Calculated properties

tetragonal Ge1 Li4 Se4 (I-42m) by HSEsol → E_f -1.00 eV per atom
monoclinic Ba1 Nb1 S2 (P2/c) by DFT (r2SCAN) → E_f -1.50 eV per atom
monoclinic Lu1 Pt2 Th1 (C2/m) by DFT (r2SCAN) → E_f -1.35 eV per atom
orthorhombic Bi2 F7 Rb1 (Cmm2) by DFT (r2SCAN) → E_f -2.69 eV per atom
tetragonal O6 Os2 Ra1 (P4/m) by DFT (r2SCAN) → E_f -1.58 eV per atom
orthorhombic Cl3 Cu2 I2 Ti1 (Cmcm) by r²SCAN+rVV10 → E_f -1.06 eV per atom
orthorhombic Ca2 S5 Y2 (Cmcm) by r²SCAN+rVV10 → E_f -2.44 eV per atom
rhombohedral Bi1 Rb1 S2 (R-3m) by HSE06+D3 → E_f -0.91 eV per atom
orthorhombic Li3InCl6 (lithium indium chloride) (Fmmm) by DFT (PBEsol) → E_f -1.59 eV per atom
K4Sr3Bi3Se10 (C2/m) by r²SCAN+rVV10 → E_f -1.32 eV per atom
Y3Co2Si3 (Cmcm), no spin by DFT (r2SCAN) → E_f -0.70 eV per atom
rhombohedral K3As (potassium arsenide) (R3m) by hybrid DFT (HSE06) → E_f -0.29 eV per atom; vs lab value: K3As (P63/mmc): formation enthalpy = -190 kJ/mol (298 K, thermochemical tables)
tetragonal Cu2 Hf1 Hg1 Te4 (P-42m) by HSEsol → E_f -0.51 eV per atom
tetragonal As8 Ba3 Fe8 (P4/mmm) by DFT (r2SCAN) → E_f -0.54 eV per atom
tetragonal ZnP2O6 (zinc metaphosphate) (I-42m), treated as non-magnetic by DFT (r2SCAN) → E_f -2.19 eV per atom; vs lab value: ZnP2O6 (phase not stated): formation enthalpy = -497.9 kcal/mol (single crystal, 298.15 K)
Sr2NiSiO5 (P4/mmm) by DFT (r2SCAN) → E_f -2.55 eV per atom
tetragonal Cu3PS4 (copper thiophosphate) (I-42m) by hybrid DFT (HSE06) → E_f -0.40 eV per atom
tetragonal Rb4 S4 Si1 (P-421c) by DFT (PBE) → E_f -1.11 eV per atom
rhombohedral Bi2 Mn1 Se5 Tl2 (R-3m) by r²SCAN+rVV10 → E_f -0.51 eV per atom
Mg3Fe3Ti2O12 (P1) by DFT (r2SCAN) → E_f -2.52 eV per atom
orthorhombic Ca1 Co1 Ir2 Si2 (Cmmm) by DFT (r2SCAN) → E_f -0.73 eV per atom
orthorhombic La1 Sc1 Se3 (Cmcm) by r²SCANh → E_f -2.24 eV per atom
orthorhombic Ag1 Ba1 Pd4 (Cmmm) by DFT (r2SCAN) → E_f -0.37 eV per atom
orthorhombic Al1 Au1 U1 (Pnma) by DFT (r2SCAN) → E_f -0.43 eV per atom
monoclinic Be1 Cl3 I1 K2 (P21) by DFT (r2SCAN) → E_f -1.84 eV per atom
rhombohedral C1 O1 Tm2 (R-3m) by DFT (r2SCAN) → E_f -2.06 eV per atom
Zn2C (Fm-3m) by DFT (r2SCAN) → E_f 0.63 eV per atom
tetragonal Ba2 Hf3 O8 (P-4m2) by r²SCANh → E_f -3.68 eV per atom
rhombohedral Cl3 Rb1 Ti1 (R-3c) by r²SCAN+U+rVV10 → E_f -2.06 eV per atom; vs lab value: Cl3 Rb1 Ti1 (phase not stated): formation enthalpy = -2.139 eV/atom
rock-salt zirconium nitride (Fm-3m) by DFT (r2SCAN) → E_f -1.94 eV per atom; vs lab value: formation enthalpy = -87 kcal/mol (298 K)
Ti5Nb4Ga (P4/mmm) by DFT (PBE) → E_f -0.05 eV per atom
monoclinic Ca3 Mn4 O11 Sc2 (C2/m) by r²SCAN+U → E_f -2.86 eV per atom